With PET-MAD-S 1.6 (machine-learned potential), we obtain for TaSbO₅ (#51) a volume of 13.7 Å³/atom.
With DFT-PBE, we obtain for B2 ZrRu (#221) (at 4 gigapascals) a volume of 17.2 Å³/atom. Experiment gives ZrRu (Pm-3m) at ambient pressure a volume of 17.21 Å³/atom (diffraction).
With PET-OMat-S (machine-learned potential), we obtain for CsCl-type MnPd (-1% [001] uniaxial strain) a volume of 15.2 Å³/atom. Experiment gives unstrained MnPd (Pm-3m) a volume of 15.63 Å³/atom (diffraction).
Calculations on ordered Ga₀.₅Al₀.₅P (#160) with DFT-PBEsol yield a volume of 20.3 Å³/atom.
With WC, we obtain for hydrophilite (calcium chloride) a volume of 27.5 Å³/atom. Experiment gives CaCl2 (Pnnm) a volume of 28.09 Å³/atom (diffraction).
With DFT-PBEsol, we obtain for Sc3GaAlN5 (I4mm) (+1.5% biaxial strain in the (001) plane) a volume of 10.6 Å³/atom.
Calculations on B2 ScCu (Pm-3m) with DFT-PBEsol yield a volume of 16.6 Å³/atom. In the lab, it shows a volume of 17.26 Å³/atom (diffraction).
With DFT (r2SCAN), we obtain for Mg₅ZnS₆ (#12) (+1% [100] uniaxial strain) a volume of 17.4 Å³/atom.
With CHGNet 0.3.0+D3(BJ) (machine-learned potential), we obtain for LaYO3 (P3m1) (at 5 GPa) a volume of 14.4 Å³/atom.
With r2SCAN+D3(BJ), we obtain for TaTi₃Si₄ (#47) a volume of 14.4 Å³/atom.
Calculations on Re₂FeB₂ (#127) with DFT-PBEsol yield a volume of 9.8 Å³/atom.
With PET-OMat-S (machine-learned potential), we obtain for hexagonal NiSe (P63/mmc) (at 7.5 GPa) a volume of 14.5 Å³/atom. In experiments on NiSe (P63/mmc) at ambient pressure, the volume is 15.55 Å³/atom (diffraction).
With DFT (r2SCAN), we obtain for ordered Sn₀.₃₁₂₅Ge₀.₆₈₇₅ (#156) a volume of 26.5 Å³/atom.
Calculations on Pb₂SeCTe₅ (#156) (at 2 gigapascals) with rev-vdW-DF2 yield a volume of 27.4 Å³/atom.
Calculations on LiBiO₂ (#187) with PBE+D3(BJ) (remark: doubtful) yield a volume of 15.5 Å³/atom. Experiment gives LiBiO2 (Ibam) a volume of 14.51 Å³/atom (diffraction).
Calculations on TiN (titanium nitride) ((001) plane strained biaxially by +3.6%) with DFT-PBE yield a volume of 10.1 Å³/atom. In the lab, unstrained TiN (Fm-3m) shows a volume of 9.49 Å³/atom (diffraction).
With DFT-PBEsol, we obtain for hexagonal copper(II) selenide ((0001) plane strained biaxially by +2%) a volume of 20.1 Å³/atom. Measurements on unstrained CuSe (P63/mmc) find a volume of 19.31 Å³/atom (diffraction).
Calculations on TaMoN₂ (#187) with DFT (LDA) yield a volume of 10.1 Å³/atom.
With r2SCAN+D3(BJ), we obtain for orthorhombic silicon diselenide ((100) plane strained biaxially by +1%) a volume of 28.4 Å³/atom. Measurements on unstrained SiSe2 (Ibam) find a volume of 28.28 Å³/atom (diffraction).
With SevenNet-l3i5 (machine-learned potential), we obtain for Li2NbOsS6 (R-3) (at 6 GPa) a volume of 16.5 Å³/atom.
With DFT (LDA), we obtain for Ga₅AlN₆ (#6) a volume of 11.0 Å³/atom.
Calculations on IrCuAl₆ (#187) (at 1.5 gigapascals) with optB88-vdW yield a volume of 15.5 Å³/atom.
Calculations on TiCuAl2 (R3m) with PET-OMat-S (machine-learned potential) yield a volume of 15.3 Å³/atom.
Calculations on Os (P63/mmc) (at 5 GPa) with DFT-PBEsol yield a volume of 13.8 Å³/atom. As measured, Os (P63/mmc) at ambient pressure has a volume of 13.99 Å³/atom (diffraction).